Computed values

Crystal & Space group & Case & lab value & Method & Ionization potential (IP) [eV] \\
\hline
wurtzite ZnO & P63mc & (10-10) surface, 11.2 Å film & ionisation energy 7.82 eV ((10-10) face) & HSE & 6.92 \\